Computed values

Hg₃Cd₅S₈ (R3m, No. 160) was studied in HSE06, where its computed minimum direct band gap equals 1.268 eV.
MgZn3S2Se2 (R3m) was studied in r2SCAN+D3(BJ), where its computed minimum direct band gap equals 2.117 eV.
Within SCAN, In₅NP₄ (I4̄, No. 82) is found to have a computed minimum direct band gap of 0.474 eV.
Within HSE06, cubic CsHgCl3 (Pm-3m) (remark: doubtful) is found to have a computed minimum direct band gap of 1.879 eV.
Within HSE06, Cs₄ZnSb₂ (R3̄m, No. 166) is found to have a computed minimum direct band gap of 1.592 eV and a reciprocal of the direction-averaged inverse hole effective mass of 1.280 mₑ.
CsMgBeBr₅ (P1, No. 1) (cell parameters taken from CsMgBeCl₅) was studied in MS2, where its computed minimum direct band gap equals 5.223 eV.
Within DD-r2SCANH, CaAgRhH6 (F-43m) (+1.5% uniaxial strain along [001]) is found to have a computed minimum direct band gap of 5.169 eV.
Within PBEsol, CaBi₂HfO₆ (R3, No. 146) (biaxial ε_∥ = -3.6%, (0001) plane) is found to have a computed minimum direct band gap of 3.168 eV.
Within evGW0@r2SCAN, Sc₂InGaN₄ (C2/m, No. 12) is found to have a computed minimum direct band gap of 3.137 eV.
Within HSE06, MgZnO₂ (R3̄m, No. 166) (uniaxial [0001] strain of +1.6%, laterally clamped) is found to have a computed minimum direct band gap of 3.915 eV. Experiment gives MgZnO2 (alloy, P63mc) a band gap of 4.5 eV (film).
HgZn₃STe₃ (P3m1, No. 156) (biaxial ε_∥ = +2.4%, (101̄0) plane) was studied in HSE06, where its computed minimum direct band gap equals 0.349 eV, its E_strain equals 8.900 meV per atom and its mean in-plane stress σ_∥ (positive = tensile) equals 2.076 GPa.
Within HSE06, 8H-SiC (uniaxially strained by +1.5% along [0001]) is found to have a computed minimum direct band gap of 3.873 eV. Experimentally, unstrained SiC (cubic, F-43m) has a smallest direct gap of 6.0 eV (300 K).